First-principles data

Crystal & Symmetry & System & experiment & Functional & Result \\
\hline
RbVCl3 & P63/mmc & +1.5% biaxial strain in the (0001) plane & unstrained RbVCl3 (P63/mmc): a = 7.051, c = 5.985 Å (diffraction) & GGA-PBE & a 7.250 Å; c 6.218 Å; crystal density 2.848 g cm⁻³; avg. NN distance rNN 2.721 Å; smallest first-neighbour distance of rubidium 3.628 Å; maximum first-shell Rb–neighbour separation r_max 3.829 Å \\
Ag3CuPd2Sn2 & Pm & - & - & GGA-PBEsol & a 4.851 Å; lattice parameter b 4.590 Å; c 5.934 Å; crystal density 10.52 g cm⁻³; avg. NN distance rNN 2.765 Å; conventional-cell β 90.28 degrees \\
HfSi2O6 & C222 & - & - & GGA-PBE & a 5.239 Å; lattice parameter b 9.943 Å; c 6.047 Å; crystal density 3.486 g cm⁻³; avg. NN distance rNN 1.673 Å; smallest first-neighbour distance of hafnium 1.954 Å \\
SrPbZr2O6 & Pmm2 & +0.8% biaxial strain in the (010) plane & - & GGA-PBE & a 4.180 Å; lattice parameter b 8.285 Å; c 4.298 Å; crystal density 6.396 g cm⁻³; avg. NN distance rNN 2.155 Å; smallest first-neighbour distance of oxygen 1.984 Å \\
SbGaSe2Te & C2/m & +1% biaxial strain in the (100) plane & - & r2SCAN+D3(BJ) & a 19.11 Å; lattice parameter b 3.962 Å; c 7.002 Å; crystal density 6.008 g cm⁻³; avg. NN distance rNN 2.699 Å; smallest first-neighbour distance of selenium 2.564 Å \\
In4TeSeS2 & P3m1 & +2% biaxial strain in the (0001) plane & - & PBE+D3(BJ) & a 4.114 Å; c 32.65 Å; crystal density 5.065 g cm⁻³; avg. NN distance rNN 2.666 Å; smallest first-neighbour distance of indium 2.586 Å; maximum first-shell In–neighbour separation r_max 2.814 Å \\
fcc Au & - & - & a = 4.078 Å (fcc), density 19.3 g/cm³ (pure) & GGA-PBE & a 4.175 Å; crystal density 17.98 g cm⁻³; avg. NN distance rNN 2.952 Å; smallest separation between any gold atom and another atom 2.952 Å \\
NiPtF6 & R-3 & +0.75% biaxial strain in the (0001) plane & unstrained NiPtF6 (LiSbF6 type, R-3): a = 4.94, c = 13.69 Å (powder), density 6.35 g/cm³ (powder) & LDA & a 4.803 Å; c 13.36 Å; crystal density 6.866 g cm⁻³; avg. NN distance rNN 1.929 Å; smallest first-neighbour distance of nickel 1.926 Å; maximum first-shell Ni–neighbour separation r_max 1.926 Å \\
ZnMn2Te4 & Fd-3m & - & a = 11 Å (spinel, sample contains ZnTe and unknown impurity, X-ray diffraction) & GGA-PBE & a 11.49 Å; crystal density 6.002 g cm⁻³; avg. NN distance rNN 2.697 Å; smallest first-neighbour distance of zinc 2.666 Å; maximum first-shell Zn–neighbour separation r_max 2.666 Å \\
wurtzite AlN & - & +0.5% uniaxial strain along [1-100] & unstrained AlN (2H, P63mc): density 3.26 g/cm³; unstrained AlN (wurtzite, P63mc): a = 3.112 Å (300 K) & GGA-PBEsol & a 3.124 Å; c 4.978 Å; crystal density 3.245 g cm⁻³; avg. NN distance rNN 1.893 Å; smallest first-neighbour distance of aluminum 1.893 Å; maximum first-shell Al–neighbour separation r_max 1.904 Å \\
NaLaZr2O6 & I-42m & -1.5% biaxial strain in the (001) plane & - & GGA-PBE & a 5.649 Å; c 8.471 Å; crystal density 5.410 g cm⁻³; avg. NN distance rNN 2.184 Å; smallest first-neighbour distance of sodium 2.682 Å; maximum first-shell Na–neighbour separation r_max 2.824 Å \\
V3In9Si & P63/mmc & - & - & GGA-PBE & a 8.359 Å; c 8.989 Å \\
Cd3SeTe2 & P63mc & - & - & GGA-PBE & a 4.581 Å; c 22.49 Å; crystal density 5.454 g cm⁻³; avg. NN distance rNN 2.774 Å \\
TiV2NbO8 & Pm & - & - & GGA-PBEsol & a 5.851 Å; lattice parameter b 3.842 Å; c 8.761 Å; crystal density 3.125 g cm⁻³; avg. NN distance rNN 1.843 Å; conventional-cell β 90.44 degrees \\
L10 PtZn & P4/mmm & - & a = 2.864, c = 3.51 Å (diffraction) & GGA-PBE & a 2.875 Å; crystal density 14.79 g cm⁻³; avg. NN distance rNN 2.695 Å; smallest first-neighbour distance of platinum 2.695 Å; maximum first-shell Pt–neighbour separation r_max 2.875 Å \\
In3PAs2 & P3m1 & - & - & GGA-PBE & a 4.321 Å; c 10.59 Å; crystal density 5.091 g cm⁻³; avg. NN distance rNN 2.629 Å; smallest first-neighbour distance of arsenic 2.660 Å; maximum first-shell As–neighbour separation r_max 2.678 Å \\